First-principles data

HSE06 gives Ca3YNP2 [Immm] (+0.75% uniaxial strain along [001]) a theoretical band gap of 1.38 eV.
HSE06 predicts that In2Ga2Se3S [Fmm2] has a theoretical band gap of 0.29 eV.
PBEsol+SOC gives YMnPtP2 (yttrium manganese platinum phosphide) [I-4m2] a theoretical band gap of 0.00 eV.
r2SCAN gives Sr2Ni6Sn intermetallic [C2/m] (uniaxially strained by +1% along [100], zero transverse strain) a theoretical band gap of 0.00 eV.
B1WC predicts that C6FI2N3O6 [C2] has a theoretical band gap of 3.16 eV.
HSE06 gives Ga5Al3As8 (gallium aluminum arsenide) [Amm2] a theoretical band gap of 1.86 eV.
PBEsol+DMFT predicts that D03 Fe3Ge ((110) plane strained biaxially by +2%, remaining dimensions unchanged) has a theoretical band gap of 0.00 eV.
r2SCAN+D3(BJ) gives C8O4Te2 [Pnnm] a theoretical band gap of 0.89 eV.
PBEsol gives Mn2CoGe (manganese cobalt germanide) [F-43m] (at p = 8 GPa) a theoretical band gap of 0.00 eV.
HSE06 predicts that HfVSi (hafnium vanadium silicide) [P4/nmm] has a theoretical band gap of 0.00 eV.
r2SCAN predicts that Rb2CdPbTe4 (rubidium cadmium lead telluride) [I-42m] (in the unit cell of Rb2CdGeTe4) has a theoretical band gap of 0.27 eV.
Measurements on unstrained Ce2O3 (P-3m1) find a band gap of 2.4 eV. r2SCAN gives A-type Ce2O3 ((11-20)-plane biaxial strain: -4.5%) a theoretical band gap of 0.00 eV.
DD-RSH-CAM predicts that ScAl6GaN8 [P3m1] (+3.6% uniaxial strain along [0001]) has a theoretical band gap of 4.40 eV.
Experiment gives CdSiAs2 (chalcopyrite, I-42d) at ambient pressure a band gap of 1.55 eV. PBEsol gives chalcopyrite CdSiAs2 [I-42d] (at p = 1 GPa) a theoretical band gap of 0.68 eV.
When CaTaNO2 (orthorhombic perovskite, Pnma) is measured, the band gap is 2.4 eV (powder, diffuse reflectance). HSE06 gives CaTaNO2 [I4/mcm] a theoretical band gap of 2.30 eV.
r2SCAN gives ZnMn2CrO6 [R3] (+1.5% biaxial strain in the (0001) plane) (remark: doubtful: the cell's symmetry or starting geometry may have kept it from a lower structure) a theoretical band gap of 0.00 eV.
As measured, WSe2 (phase not stated) has a band gap of 1.2 eV (indirect, bulk, p-type). r2SCAN+D3(BJ) gives WSe2 (tungsten selenide) [P-6m2] ((0001)-plane biaxial strain: +3%) a theoretical band gap of 0.81 eV.
HSE06 predicts that ZrPd5Ga intermetallic [P4/mmm] (uniaxially strained by +2% along [001], zero transverse strain) has a theoretical band gap of 0.00 eV.
HSE12+SOC gives Sc5PdGe4 [P4/mmm] a theoretical band gap of 0.00 eV.
PBEsol gives SrMnIrAs2 (strontium manganese iridium arsenide) [F222] (uniaxially strained by +1.6% along [001], zero transverse strain) a theoretical band gap of 0.00 eV.
WC predicts that AgAuSnO2 (silver gold tin oxide) [C2/c] has a theoretical band gap of 0.60 eV.
HSE12 predicts that C7H6ClNO4S [P-1] (uniaxial strain ∥ [001]: -0.5%) (remark: doubtful: the cell may not be fully relaxed) has a theoretical band gap of 4.00 eV.
HSE06 gives MgCu2SiSe4 [I-42m] a theoretical band gap of 2.04 eV.
HSE06 gives Au4Pb [I4/mmm] a theoretical band gap of 0.00 eV.
PBEsol+D3 predicts that C4H5NO3 [P212121] has a theoretical band gap of 4.10 eV.
r2SCAN predicts that Ni2SiO4 [Fd-3m] (uniaxial strain ∥ [111]: -1.5%) (remark: doubtful: two programs disagree under PBEsol) has a theoretical band gap of 2.25 eV.
PBEsol+DMFT gives MnNi2As (manganese nickel arsenide) [P4/mmm] ((001)-plane biaxial strain: -1.6%) a theoretical band gap of 0.00 eV.
HSE12 gives MgCu5 [P-62m] a theoretical band gap of 0.00 eV.
TASK gives C6H12Se2 [P-1] a theoretical band gap of 2.30 eV.
r2SCAN+D3(BJ) gives B2F3I3 [P-6] (at p = 1 GPa) a theoretical band gap of 2.62 eV.
LDA predicts that Li2HgSnS2Te2 [C2] (sheared by +1.8% between the [010] and [001] axes) has a theoretical band gap of 0.96 eV.
MS1 predicts that TaGeNi12Ga2 [I4/mmm] ((001)-plane biaxial strain: -4.5%) has a theoretical band gap of 0.00 eV.